Calculated properties

compound, space group, case, functional, remark, bulk modulus B [GPa], experiment
Ag1 Cd1 Cu1 S2 Se2 Sn1, "C2, No. 5", 1 + 1 superlattice, MACE-MPA-0 (machine-learned potential), -, 48, -
tetragonal calcium disilicide, -, -, PET-OMat-S (machine-learned potential), -, 63, -
CaMgGeSiN4, I-4, 1 + 1 superlattice, PET-OMat-S (machine-learned potential), -, 126, -
tungsten, "Im-3m, No. 229", -, DFT-PBEsol, -, 324, bulk modulus = 323 GPa
Co2 Mg1 Ni2 Zr1, "Imm2, No. 44", 1 + 1 superlattice, DFT-PBEsol, -, 172, -
ZrTiMn2Co2, Imm2, 1 + 1 superlattice, DFT (r2SCAN), doubtful: it relaxed to a cell whose proportions differ from the given one's by over 8%, 129, -
Ca1 O3 Sr1 V1, "P2/c, No. 13", 2 + 2 superlattice, MACE-MPA-0 (machine-learned potential), not the ground state, 118, -
La1 Mn4 Zr1, "F-43m, No. 216", 1 + 1 superlattice, PET-OMat-S (machine-learned potential), -, 90, -